wurtzite gallium(III) arsenide, +1.8% shear strain between [0001] and [1-100] / HSE06 hybrid DFT / theoretical energy band gap: 1.32 eV [observed: unstrained GaAs (F-43m): band gap = 1.35 eV (direct)]
C24H14N2O2S2 in P21/c, #14 / mBEEF / theoretical smallest valence-to-conduction band gap at the same k-point: 1.196 eV [observed: C24H14N2O2S2 (P21/c): optical gap = 1.8 eV (film, UV-Vis absorption)]
ordered Si1.5Ge0.5C in Cm, #8, -0.75% biaxial strain in the (001) plane / GGA-PBEsol / lattice constant a: 17.25 Å / cell length b: 3.209 Å / cell length c: 5.933 Å / ρ_calc: 3.844 g/cm^3 / average nearest-neighbor distance: 1.964 Å / minimum distance from C to its nearest neighbors: 1.871 Å
Sc3Fe2Au in P4/mmm / r2SCAN meta-GGA (remark: doubtful: it includes the strain energy of another functional's geometry) / formation energy from the elements: -0.20 eV/atom
ordered Mg0.6Hg0.2Zn0.2S in R3m, #160, on the lattice of Cd3HgZnS5 / HSE06 hybrid DFT / average nearest-neighbor distance: 2.492 Å / ⟨d⟩ from the Mg site to its 4 NNs: 2.510 Å
SrCu2GeS4 in I-42m, on the lattice of CaCu2GeS4 / GGA-PBEsol / theoretical energy band gap: 1.18 eV [observed: unstrained SrCu2GeS4 (trigonal): band gap = 2.8 eV]
ordered Sn0.25Ge0.5Si0.25O2 in Cmmm, #65, -0.8% uniaxial strain along [010] / rigid-ion Morse (force field) / E_strained − E_unstrained: 0.818 meV/atom / uniaxial tensile stress (negative in compression): -3.397 GPa
PtPdCdIn in Pmmm / PET-OMAD-S (machine-learned potential) (remark: without LO-TO splitting) / highest phonon wavenumber at q = 0 (without LO–TO splitting): 182 1/cm